Experiment gives AgTe (Pnma) a band gap of 0.73 eV (orthorhombic).
Task: estimate the vdW-DF-cx result for empressite (AgTe).
Answer: calculated minimum direct band gap 0.32 eV

Q: What does revPBE give for pyrite-type cobalt diselenide?
A: The net spin moment is 0.31 μB per atom.

Experiment gives AlOCl (Pmmn) a formation enthalpy of -794.8 kJ/mol, or -2.746 eV/atom (powder, 298 K, solution calorimetry).
Q: What does RPBE give for aluminium oxychloride (AlOCl) in Pmmn (remark: it relaxed far from the starting structure)?
A: The E_f is -2.21 eV/atom.

Experiment gives Mg2Pb (Fm-3m) a bulk modulus of 38.6 GPa (Voigt average from measured stiffnesses).
Task: estimate the revTPSS result for magnesium plumbide (Mg₂Pb) in Fm3̄m.
Answer: compression modulus 40 GPa

Measurements on PdSe2 (Pbca) find a highest zone-centre phonon of 271.5 cm⁻¹ (orthorhombic puckered pentagonal layered, 300 K, Raman).
Q: What does vdW-DF-cx give for orthorhombic palladium diselenide (remark: without LO-TO splitting)?
A: The highest-frequency Γ mode without LO–TO splitting is 193 cm⁻¹.

As measured, Ca2N (R-3m) has a volume of 24.02 Å³/atom (298 K, diffraction).
Q: What does r2SCAN+D4 give for dicalcium nitride (Ca₂N) in R3̄m?
A: The volume is 23.8 Å³/atom.

As measured, SnS2 (P-3m1) has a C33 of 39 GPa (2H (also labelled 1T), trigonal berndtite, single crystal, 295 K, rho*v_L^2 from time-domain Brillouin scattering velocity).
Q: What does r2SCANh give for berndtite (tin disulfide) in P3̄m1?
A: The C33 is 12.1 GPa, the C44 is 4.5 GPa and the C66 is 47.7 GPa.

Measurements on CoO (Fm-3m) find a zone-centre TO phonon of 349 cm⁻¹ (infrared).
Q: What does PET-OMat, harmonic, on a structure that the potential relaxed and DFT didn't give for cubic cobalt(II) oxide in Fm3̄m?
A: The ω_TO(Γ) is 281 cm⁻¹.

In experiments on AgGaS2 (I-42d), the volume is 21.30 Å³/atom (diffraction).
Q: What does rev-vdW-DF2 give for tetragonal silver thiogallate?
A: The volume is 21.7 Å³/atom.

In the lab, Gd (P63/mmc) shows a saturation moment per atom of 7.55 μB (0 K).
Q: What does HSEsol give for α-gadolinium?
A: The net spin moment is 7.88 μB per atom.

Q: What does r2SCAN+D4 give for ScAg₂ in I4/mmm?
A: The E_f is -0.29 eV/atom.

Task: estimate the PBE0 result for sodium indate (NaInO₂) in R3̄m.
Answer: E_f -1.70 eV/atom

Experimentally, Tl4Ta2S11 (P-1) has a volume of 25.74 Å³/atom (diffraction).
Task: estimate the rev-vdW-DF2 result for Tl₄Ta₂S₁₁ in P1̄.
Answer: volume 25.8 Å³/atom

In experiments on Ca3Ga3TaSi2O14 (P321), the static permittivity is 21.62 (along c, 295 K, free).
Q: What does r2SCAN0 give for Ca3Ga3TaSi2O14 in P321?
A: The ε(0) is 21.4.

When Ba(IO3)2·H2O (C2/c) is measured, b = 7.981 Å (single crystal, 295 K, single-crystal X-ray diffraction, on the paper's own axes).
Q: What does r2SCAN0 give for Ba(IO3)2·H2O in C2/c?
A: The cell parameter a is 13.150 Å, the lattice parameter b is 8.018 Å, the lattice parameter c is 8.958 Å and the interaxial angle β is 131.24 °.

In experiments on InAs (F-43m), the zone-centre TO phonon is 217 cm⁻¹ (zincblende).
Q: What does vdW-DF2 give for zincblende indium arsenide?
A: The ω_TO(Γ) is 181 cm⁻¹.